Calculated properties

Q: What does diffusion Monte Carlo give for smithsonite (ZnCO3) (geometry optimized with r2SCAN)?
A: The energy of cohesion is 5.00 eV atom⁻¹.

Task: estimate the vdW-DF-cx result for Ag7PbP3S12 (space group P21/c).
Answer: calculated smallest direct band-gap energy E_g,dir 1.56 eV

Experimentally, ThS (Fm-3m) has a formation enthalpy of -94.5 kcal/mol (single crystal, 298 K).
Q: What does vdW-DF2 give for NaCl-type ThS?
A: The formation enthalpy is -1.8 eV atom⁻¹.

Q: What does r2SCANh give for LaOBr (space group No. 129)?
A: The formation enthalpy is -3.3 eV atom⁻¹.

Q: What does MS2 give for Ba2InSbSe5 (space group No. 36)?
A: The formation enthalpy is -1.3 eV atom⁻¹.

Task: estimate the MS2 result for goslarite (ZnSO4·7H2O).
Answer: C33 36.1 GPa, C44 11.8 GPa and C66 18.7 GPa

When WTe2 (1T' monolayer, Pmn21) is measured, the band gap is 0.06 eV (monolayer, film, doped, ARPES).
Task: estimate the HSE06 result for WTe2 (space group Pmn21).
Answer: calculated electronic band gap 0.0 eV

Q: What does r2SCAN0 give for CuSe3Br (space group No. 53)?
A: The shear modulus (isotropic average) is 11.9 GPa, the polycrystalline Young's modulus E is 30.1 GPa, the orientation-averaged Poisson's ratio is 0.261, the C11 is 70.7 GPa, the C12 is 12.4 GPa and the C13 is 19.1 GPa.